Task: estimate the HSE result for orthorhombic SrCa₂Al₆C₆ in Pnma.
Answer: computed energy gap 2.11 eV

Task: estimate the r²SCAN result for TlBiSi2O6 in C2/c.
Answer: computed energy gap 3.45 eV

Q: What does r2SCANh give for triclinic La₁₆AgBiIn₁₄O₄₈ in P1̄?
A: The computed energy gap is 1.59 eV.

Q: What does HSE give for triclinic Mg₂FeRu₃Os₂Si₈ in P1̄?
A: The computed energy gap is 0.83 eV.

Q: What does HSE give for monoclinic W₃TeSe₅ in Cm?
A: The computed energy gap is 1.42 eV.

Q: What does DD-r2SCANH with spin-orbit coupling give for Tl2Al(BO3)3 in C2/c?
A: The computed energy gap is 4.35 eV.

Task: estimate the HSE06 with spin-orbit coupling result for BeGeSi2As2 in Cmc21.
Answer: computed energy gap 1.16 eV

Q: What does r²SCAN give for orthorhombic TlNbO₃ in Amm2?
A: The computed energy gap is 1.54 eV.

Task: estimate the HSE result for rhombohedral Al₁₀C₃N₆ in R3m.
Answer: computed energy gap 1.81 eV

Q: What does r2SCAN+rVV10 give for trigonal YAlGeTe in P3̄m1?
A: The computed energy gap is 0.00 eV.

Q: What does HSE give for 2H-WSeS?
A: The computed energy gap is 1.67 eV.
Experiment gives WSeS (P3m1) an optical gap of 1.9 eV (film, 1 layer, 0 K, photoluminescence).

Task: estimate the r2SCAN+rVV10 result for monoclinic Ba₈MgMn₂Pd₈Zn in P2/m.
Answer: computed energy gap 0.00 eV

Task: estimate the PBE0 result for orthorhombic K₄RuSb₃F₂₄ in Pmmm.
Answer: computed energy gap 4.75 eV

Task: estimate the HSE result for triclinic Ag₇ZnGa₇MoTe₄S₁₂ in P1.
Answer: computed energy gap 1.44 eV

Task: estimate the r2SCANh result for monoclinic RbLiO₂ in C2/m.
Answer: computed energy gap 4.17 eV

Task: estimate the HSE result for tetragonal TiVCo₂SnBi in P4̄m2.
Answer: computed energy gap 1.14 eV